According to DFT (r2SCAN), V4B5C in Cmcm has an average volume per atom of 8.3 Å³/atom. According to DFT-PBE, Rb2UO2Cl4 in C2/m has an average volume per atom of 29.9 Å³/atom. According to r²SCAN+rVV10, WO3 in P21/c has an average volume per atom of 12.7 Å³/atom. As measured, WO3 (P4/nmm) has a volume of 13.83 Å³/atom (diffraction). At the DFT-PBE level, BaPBr in Cmcm shows a total magnetic moment per atom of 0.00 Bohr magnetons per atom. At the DFT (r2SCAN) level, Na2Au3Tl2 in P6/mmm shows a density of 10.75 g/cm^3, an energy above the convex hull of competing phases of 68 meV/atom, a cohesion energy of 2.58 eV per atom and a Fermi-level density of states of 0.40 per eV per atom. At the DFT (r2SCAN) level, SrEu(CO3)2 in R-3 shows a heat of formation of -2.37 eV per atom. According to hybrid DFT (HSE06), NaScF4 in I4_1/a has a theoretical E_gap of 8.67 eV. According to r²SCAN+rVV10, LiH5TeO6 in P1 has a heat of formation of -1.24 eV per atom. According to DFT (r2SCAN), BaSr3CuO5 in Cmcm has a theoretical minimum direct band gap of 1.10 eV. According to DFT (r2SCAN), Co6Pt in R-3 has a heat of formation of -0.01 eV per atom. At the DFT (r2SCAN) level, Cu2NiCo3S8 in R3m shows a maximum magnetic moment on an individual atom of 0.55 Bohr magnetons, a μ_0M of 0.00 T, a magnitude of the spin polarisation of the Fermi-level density of states of 0.0 % and an energy by which FM order is favored over the best competing order of -7 meV per magnetic atom. At the DFT (r2SCAN) level, Mg2Ni3O5 in C2/m shows a density of 5.55 g/cm^3 and a cohesion energy of 5.05 eV per atom.